Computed values

AM05 gives monoclinic AuNaPbSe<sub>2</sub> (space group P2/c) a conduction-band effective mass of 0.31 m_0.
SCAN+rVV10 gives monoclinic AsCa<sub>2</sub>Ge<sub>4</sub>P<sub>3</sub> (space group Pm) a DOS within ~0.4 eV of E<sub>F</sub> of 0.085 states/eV per atom.
HSE06 predicts that hawleyite (cadmium sulfide) has a theoretical energy gap of 2.15 eV. In experiments on it, the band gap is 2.41 eV (cubic).
PBE0+SOC gives orthorhombic Na<sub>2</sub>Se<sub>3</sub>Ti (space group Imm2) (on the lattice of Ag2TiSe3) a theoretical energy gap of 3.15 eV.
r2SCAN gives Ba4SrAu2S7O (space group Cm) an atomic volume of 26.5 A^3/atom.
HSE12 predicts that rhombohedral AsCdGaS (space group R3m) has a theoretical energy gap of 1.70 eV.
PET-OMAD-S (machine-learned potential) predicts that trigonal Cl<sub>6</sub>MgRbSb (space group P312) has an atomic volume of 31.1 A^3/atom.
PBEsol+D3 predicts that monoclinic Ca<sub>3</sub>F<sub>3</sub>N (space group P2<sub>1</sub>/m) has a theoretical direct band gap of 2.472 eV.
LDA gives rhombohedral AgCNb<sub>2</sub> (space group R-3m) a min. optical phonon freq. at Γ (imag. as negative) of 78.71 cm^-1.
PBEsol predicts that orthorhombic AlAs<sub>4</sub>In<sub>4</sub>P (space group Imm2) (+3% uniaxial strain along [100]) has an atomic volume of 26.8 A^3/atom.
PBEsol+DMFT gives trigonal TiW<sub>5</sub> (space group P-3m1) a largest persistent d-electron local moment in the paramagnet of 0.033 μB, an instantaneous d-shell moment (maximum over sites) of 1.583 μB and a quasiparticle mass renormalization of 1.024.
r2SCAN predicts that monoclinic scandium(III) telluride (Sc<sub>2</sub>Te<sub>3</sub>) (space group C2/c) has a ρ of 5.165 g/cm³, an avg. NN distance r<sub>NN</sub> of 2.903 Å, a lattice parameter a of 7.259 Å, a length of lattice vector b of 12.44 Å, a length of lattice vector c of 7.143 Å and a conventional unit cell angle β of 109.6 deg. Measurements on Sc2Te3 (phase not stated) find a density of 5.29 g/cm³.
MACE-MPA-0 (machine-learned potential) predicts that tetragonal Mo<sub>4</sub>NbPt<sub>2</sub>Rh (space group P-4m2) has an incompressibility of 231 GPa.
PBEsol gives tetragonal AlGeMn<sub>2</sub> (space group I4mm) (+2% uniaxial strain along [110]) a min. optical phonon freq. at Γ (imag. as negative) of 106.8 cm^-1.
LDA gives monoclinic Hg<sub>2</sub>Mg<sub>3</sub>S<sub>6</sub>Zn (space group Cm) a conduction-band effective mass of 0.12 m_0.
DSH predicts that NaZnTeH (space group R-3m) has a theoretical energy gap of 3.70 eV.
rVV10 predicts that Ga7AlSe8 (space group P3m1) has a formation enthalpy of -0.58 eV atom⁻¹.
HSE06 predicts that rhombohedral C<sub>2</sub>Hf<sub>2</sub>Ta (space group R-3m) has a min. optical phonon freq. at Γ (imag. as negative) of 56.83 cm^-1.
LDA predicts that rutile titanium dioxide has an atomic volume of 10.1 A^3/atom. Experiment gives it a volume of 10.39 Å³/atom (diffraction).
TM gives NiB (space group Cmcm) (-4.5% uniaxial strain along [010]) an atomic volume of 7.7 A^3/atom. In the lab, unstrained NiB (Cmcm) shows a volume of 8.02 Å³/atom (diffraction).
PET-OMAD-S (machine-learned potential) gives Ta2VC3 (space group P-3m1) an elastic constant C<sub>44</sub> of 216.1 GPa, a ν (Hill average) of 0.260, a v<sub>L</sub> (polycrystal) of 6.619 km s⁻¹, a shear sound speed (polycrystalline) of 3.770 km s⁻¹ and an elastic-constant Debye temperature T<sub>D</sub> of 574.7 K.
r2SCAN predicts that LaPd2In (space group R-3m) has an atomic volume of 22.3 A^3/atom. In the lab, LaPd2In (P63/mmc) shows a volume of 21.84 Å³/atom (293 K, diffraction).
rVV10 predicts that α-mercury sulfide (remark: without LO-TO splitting) has a highest optical phonon frequency at Γ of 309 cm^-1. In experiments on it, the highest zone-centre phonon is 347.6 cm⁻¹ (cinnabar, powder, Raman spectroscopy).
PBEsol+D3(BJ) predicts that cristobalite-type boron arsenate (+2.4% biaxial strain in the (110) plane) has a theoretical energy gap of 4.31 eV.